C10H6BrN3S (P-1): theory against experiment

Volume. Calculations give 11.66 Å³/atom with r2SCAN+rVV10. Measurements give 12.44 Å³/atom (293 K, diffraction).